First-principles data

[r²SCANh] B1 YN: computed smallest direct band-gap energy Eg,dir = 1.56 eV, D_calc = 5.84 g/cm^3, formation energy ΔEcp relative to the most competing phases = -343 meV atom⁻¹; vs measured: smallest direct gap = 1.45 eV (powder, optical absorption edge), density = 5.887 g/cm³ (X-ray)